compound & space group & case & functional & remark & computed band gap E$_{g}$ [eV] & experimental value \\
\hline
FeNiP$_{2}$Br$_{2}$ & #6 & at 9 GPa & DFT-PBEsol & - & 0.00 & - \\
Sn$_{2}$SeTe & - & 2D form & HSE06@PBE & doubtful: the k-points may have missed a band edge, or a crossing of bands & 1.16 & - \\
Ga2TeSe & P3m1 & +1.6% biaxial strain in the (0001) plane & HSE06@PBE & - & 0.62 & GaTe0.5Se0.5 (alloy, monoclinic, C2/m): band gap 1.8 eV (nanostructure, photoluminescence) \\
Cu4NBr & P-43m & - & PBE0 & - & 2.71 & - \\